Simulation summary

LaIr3 (R-3m) by r²SCAN+D4 -> magnetic moment 0.0 Bohr magnetons per atom
YNiAl2 (Cmcm) by r²SCAN0 -> formation energy per atom -0.7 eV per atom
tetragonal Ba₃ClInS₄ (I4/mcm, #140) by revTPSS -> unit cell dimension a 8.361 Å, length of lattice vector c 14.461 Å [lab value: a = 8.361, c = 14.381 Å (296 K, diffraction)]
tetragonal EuPd₂Si₂ (I4/mmm, #139) by PET-OMat, harmonic, on a structure that the potential relaxed and DFT didn't (remark: without LO-TO splitting) -> highest-frequency Γ mode without LO–TO splitting 364 1/cm [lab value: highest zone-centre phonon = 339 cm⁻¹ (tetragonal ThCr2Si2-type, single crystal, 300 K, Raman scattering)]
wittichenite BiCu₃S₃ by AM05 -> volume per atom 18 Å³/atom [lab value: volume = 19.26 Å³/atom (diffraction)]
PrNi5 (P6/mmm) by rVV10 -> formation energy per atom -0.3 eV per atom [lab value: formation enthalpy = -160.6 kJ/mol, or -0.2774 eV/atom (CaCu5 type)]
NiSO4·H2O (C2/c) by DFT (LDA) -> volume per atom 9 Å³/atom [lab value: volume = 9.50 Å³/atom (193 K, diffraction)]
tetragonal Ge₂Na₂Se₆Zn (I4/mcm, #140) by DFT-PBE -> volume per atom 28 Å³/atom [lab value: volume = 25.62 Å³/atom (293 K, diffraction)]